First-principles data

- InGaAl₂S₆ in R3, rhombohedral, Hg-for-Al substitution (Hg_{Al}) (site 1 of 2), 1 out of 6: GGA-PBEsol (remark: doubtful: the moment doesn't fit the electron count, so bands are partly filled on this k-mesh) computed maximum gap around the Fermi energy 1.117 eV, computed E_gap (HOMO-LUMO) 0.000 eV
- Ag₂HPO₄ in P3₁12, trigonal, Cd-for-Ag substitution (Cd_{Ag}) (5-fold site), 1 out of 6: HSE computed maximum gap around the Fermi energy 1.546 eV, computed E_gap (HOMO-LUMO) 0.000 eV
- MgY₂ZrO₆ in P2₁/c, monoclinic, neutral O vacancy (V_{O}) (site 3 of 3), 40-atom host supercell: HSE computed maximum gap around the Fermi energy 3.749 eV, computed E_gap (HOMO-LUMO) 2.179 eV
- Rb4KF5 in I4/m: HSE computed maximum gap around the Fermi energy 7.710 eV, computed E_gap (HOMO-LUMO) 7.710 eV
- LaTaN₂O in Pmc2₁, orthorhombic, C-for-N substitution (C_{N}) (4-fold site), 1 out of 16: evGW0@r2SCAN (remark: doubtful) computed maximum gap around the Fermi energy 0.747 eV; vs measured: undoped LaTaN2O (alloy, C2/m): band gap 1.9 eV (optical measurement)
- CsF₂ in I4/mmm, tetragonal, K-for-Cs substitution (K_{Cs}), 1 out of 18: r2SCAN+SOC computed maximum gap around the Fermi energy 2.201 eV, computed E_gap (HOMO-LUMO) 2.201 eV
- Sb₂AsS₂ in C2/m, monoclinic: r2SCANh+SOC computed maximum gap around the Fermi energy 0.722 eV, computed E_gap (HOMO-LUMO) 0.722 eV
- MgCd5S2Se4 in R3, Ga substituting for Cd (next to 1 S and 3 Se), 1 in 10: HSE computed maximum gap around the Fermi energy 1.641 eV, computed E_gap (HOMO-LUMO) 0.000 eV